Calculated properties

Within DFT-LDA, ordered Mg<sub>0.5</sub>Zn<sub>0.5</sub>O (No. 123) (uniaxial strain ∥ [110]: -3%) is found to have a calculated lowest direct band-gap energy E<sub>dir</sub> of 3.278 eV. In experiments on Mg0.5Zn0.5O (alloy, P63mc), the band gap is 4.5 eV (film).
Within rVV10, CIn<sub>4</sub>Cl<sub>6</sub>O (No. 160) (remark: without LO-TO splitting) is found to have an ω<sub>max</sub>(Γ) of 2133 cm-1.
Within GGA-PBEsol, W<sub>4</sub>V<sub>2</sub>CN<sub>5</sub> (No. 156) is found to have a V/N of 9.5 A^3/atom.
W<sub>3</sub>VSi<sub>2</sub>C<sub>6</sub> (No. 156) was studied in PET-MAD-S 1.6 (machine-learned potential) (remark: without LO-TO splitting), where its ω<sub>max</sub>(Γ) equals 798 cm-1.
Within HISS, intermetallic CaLaRhPt (No. 38) is found to have a calculated E<sub>gap</sub> of 0.00 eV.
intermetallic LiPtAl<sub>2</sub> (No. 225) was studied in HISS, where its calculated E<sub>gap</sub> equals 0.00 eV.
Within rVV10, the zirconium vanadium iodide ZrVI<sub>6</sub> (No. 162) (remark: not the ground state) is found to have an E<sub>f</sub> of -1.13 eV per atom.
Ge<sub>2</sub>BO<sub>3</sub>Br (No. 150) was studied in optB88-vdW, where its direction-averaged hole mass m<sub>h</sub> (harmonic mean) equals 1.208 m₀.
the beryllium zinc sulfide BeZn<sub>2</sub>S<sub>3</sub> (No. 44) was studied in PET-OMAD-S (machine-learned potential), where its V/N equals 17.4 A^3/atom.
CaAu2In (P4/mmm) was studied in r2SCAN meta-GGA, where its V/N equals 21.6 A^3/atom.
the ruthenium silicide Ru<sub>2</sub>Si<sub>3</sub> (No. 164) was studied in revTPSS, where its E<sub>f</sub> equals -0.45 eV per atom.
intermetallic TaIr<sub>5</sub> (No. 65) was studied in r2SCAN meta-GGA (remark: without LO-TO splitting), where its ω<sub>max</sub>(Γ) equals 209 cm-1.
Cd<sub>3</sub>STe<sub>2</sub> (No. 36) (at the lattice parameters of Hg<sub>3</sub>STe<sub>2</sub>) was studied in HSE06 hybrid DFT, where its calculated lowest direct band-gap energy E<sub>dir</sub> equals 1.651 eV.
intermetallic IrRhIn<sub>2</sub> (No. 47) was studied in HSE06 hybrid DFT (remark: doubtful: it includes the strain energy of another functional's geometry), where its E<sub>f</sub> equals -0.44 eV per atom.
Within HSE06 hybrid DFT, Hf3TaC4 (Cmmm) is found to have a calculated E<sub>gap</sub> of 0.00 eV.
Sn2Be2SSe3 (P3m1) was studied in PET-OMAD-S (machine-learned potential), where its V/N equals 23.4 A^3/atom.
Within SCAN, intermetallic Ta<sub>3</sub>Ga (No. 223) is found to have an E<sub>f</sub> of -0.15 eV per atom.
Ba<sub>2</sub>SbZnN (No. 123) was studied in HISS+SOC, where its V/N equals 28.1 A^3/atom.
Within GGA-PBEsol, Mn2GaB6 (R-3m) (on the lattice of Al2GaB6) is found to have a minimum optical phonon frequency ω<sub>min</sub> at the Γ point (imaginary modes negative) of 100.4 cm-1.
Within r2SCAN meta-GGA, the tantalum boride TaB<sub>4</sub> (No. 194) is found to have a bulk modulus B<sub>0</sub> of 267 GPa.
Within HSE06 hybrid DFT, the niobium ruthenium nitride Nb<sub>3</sub>RuN<sub>4</sub> (No. 164) is found to have a calculated E<sub>gap</sub> of 0.00 eV.
intermetallic SrAu<sub>5</sub> (No. 191) (at the lattice parameters of SrPt<sub>5</sub>) was studied in HSE12, where its calculated E<sub>gap</sub> equals 0.00 eV.
Within SevenNet-0 (machine-learned potential), D019 Fe<sub>3</sub>Sn (No. 194) (applied [11-20]–[0001] shear of +5.4%) (remark: without LO-TO splitting) is found to have an ω<sub>max</sub>(Γ) of 213 cm-1.
the barium strontium manganese oxide Ba<sub>2</sub>SrMn<sub>2</sub>O<sub>8</sub> (No. 166) was studied in HSE06 hybrid DFT, where its V/N equals 15.1 A^3/atom.
Within r2SCAN meta-GGA, CuGePTe (R3m) is found to have a calculated E<sub>gap</sub> of 0.00 eV.
V<sub>3</sub>Ge<sub>2</sub>Sn (No. 44) was studied in r2SCAN meta-GGA (remark: doubtful), where its E<sub>f</sub> equals 0.16 eV per atom.
Within CHGNet 0.3.0 (machine-learned potential), ordered Mg<sub>0.5</sub>Zn<sub>0.5</sub>Te (No. 26) ((100)-plane biaxial strain: +2.4%, cell clamped out of plane) is found to have a total energy per atom referenced to zero strain of 9.088 meV atom⁻¹ and a direction-averaged in-plane stress σ<sub>ip</sub> (positive for tension) of 1.839 GPa.
Within HISS, intermetallic Y<sub>2</sub>ZnFe<sub>3</sub> (No. 166) (remark: doubtful) is found to have a V/N of 19.5 A^3/atom.
Within rVV10, Ti<sub>4</sub>S<sub>2</sub>Se<sub>5</sub>Te (No. 156) (at the lattice parameters of Hf<sub>4</sub>S<sub>2</sub>Se<sub>5</sub>Te) is found to have a minimum optical phonon frequency ω<sub>min</sub> at the Γ point (imaginary modes negative) of -48.20 cm-1.
Within PET-OMAD-S (machine-learned potential), the hafnium tungsten boride HfWB<sub>2</sub> (No. 38) is found to have an E<sub>f</sub> of -0.70 eV per atom.
NaLiPbGeS<sub>4</sub> (No. 82) was studied in DFT-LDA, where its E<sub>f</sub> equals -0.86 eV per atom.
Within HSE06 hybrid DFT, LaBiO4 (I41/a) (on the lattice of LaSbO4) is found to have a calculated lowest direct band-gap energy E<sub>dir</sub> of 2.898 eV.